Formula	Space group	Case	Method	Remark	Result	experiment
InGa2Al3P6	P3m1, #156	neutral point defect Ga_P (next to 4 Ga), 48-atom cell, from the pure elements	PBEsol	doubtful	formation energy 2.15 eV	-
TaNbMo5P7	P3m1, #156	neutral point defect P_i, 42-atom cell	r2SCAN	-	largest shift of a host atom 0.951 Å	-
BaTiN2	P4/nmm, #129	neutral point defect V_Ti, 32-atom cell	PBEsol+SOC	-	net spin moment of the cell 2.087 μB; largest spin moment on one atom 0.665 μB; largest orbital moment on one atom, in size 0.007 μB	-
Ga2B2P3Sb	P1	Si substituting for P (site 2 of 6), 1 in 12	PBEsol+D3(BJ)	doubtful: it includes the strain energy of another functional's geometry	substitution energy 0.91 eV	-
BaMg6Ag4	P-6m2, #187	-	r2SCAN	-	density of states within about 0.4 eV of the Fermi level 0.514 states/eV per atom	-
Mg2ZnCd3SeSTe4	Cm, #8	-	MACE-MPA-0 (machine-learned potential)	-	shear modulus (Hill average) 14.35 GPa; Young's modulus (Hill average) 38.42 GPa; highest zone-centre vibration of the computed cell 288.2 cm⁻¹; energy of mixing from Mg3Cd3SeSTe4 and Zn3Cd3SeSTe4 in the Cm structure -1.520 meV/atom; Poisson's ratio (Hill average) 0.339; longitudinal speed of sound in a polycrystal 3.552 km/s	-
La2NTe	P4/nmm, #129	-	MACE-MPA-0 (machine-learned potential)	-	formation energy -1.55 eV per atom	-
AgBO2	C2/c, #15	(001) slab, 3.8 Å film	PBEsol	-	theoretical band gap 2.77 eV	-
NbTi5C6	C2/m, #12	-	PET-OMat-S (machine-learned potential)	-	formation energy -0.84 eV per atom	-
Li2UBr6	P-31c, #163	two-dimensional (2D) nanosheet, 1 layer	r2SCAN+D3(BJ)	not the ground state	electron affinity 5.19 eV	-
TiV2MoO10	P4, #75	neutral point defect Vac_O (next to 1 Mo), 28-atom cell	r2SCAN+rVV10	doubtful: differences from other cells or methods may come from unequal k-meshes, smearings or other settings	largest spin moment on one atom 0.921 μB	-
LaAs2	P21/c, #14	(001) slab, 20.3 Å film	PET-MAD-S 1.6 (machine-learned potential)	-	surface energy 1.00 J/m²	-
CoPSe	P213	(001) surface, 8.3 Å film	r2SCAN	-	surface energy 1.13 J/m²	-
SrCo2Ga2	-	(100) slab, about 10 Å thick, with Sn for the outermost Ga	PBEsol	-	magnetic moment 0.12 μB per atom	-
NiGaF6	R-3, #148	(10-10) slab, 7.1 Å film	PBEsol	-	magnetic moment 0.23 μB per atom	-
CuSiO3	Pmma, #51	-	HSE06	not the ground state; doubtful	theoretical widest gap near the Fermi level 3.791 eV	CuSiO3 (dehydrated dioptase, R-3): band gap = 3.52 eV (powder, 300 K, UV-VIS reflectance)
ScSe	P63/mmc, #194	neutral point defect V_Sc, 32-atom cell	optB88-vdW	-	density of states within about 0.4 eV of the Fermi level 0.509 states/eV per atom	-
RbGeSbBr6	P312, #149	neutral point defect Rb_i, 27-atom cell, from the pure elements	r2SCAN+D3(BJ)-ATM	doubtful: the cell's symmetry or starting geometry may have kept it from a lower structure	formation energy -1.41 eV	-
cubic CaZrF6	Fm-3m	(001) surface, 12.8 Å film	N12	-	ionization energy 9.52 eV	-
Mn2Ga2AlIn	Amm2	-	r2SCAN	doubtful	elastic Debye temperature 338.3 K	-
Ca2Pd3Au	R-3m, #166	neutral point defect V_Ca, 24-atom cell	r2SCAN	-	density of states within about 0.4 eV of the Fermi level 0.401 states/eV per atom	-
Sc2Pt4AlSi3	P-4m2, #115	neutral point defect Sc_i, 40-atom cell, from the pure elements	r2SCAN	-	formation energy 2.47 eV	-
GdVO3	Pnma	(100) surface, 11.2 Å film	r2SCAN	not the ground state	magnetic moment 1.80 μB per atom	-
La4MnOS6	P63mc	F substituting for O, 1 in 4	r2SCAN	not the ground state	substitution energy 0.76 eV	-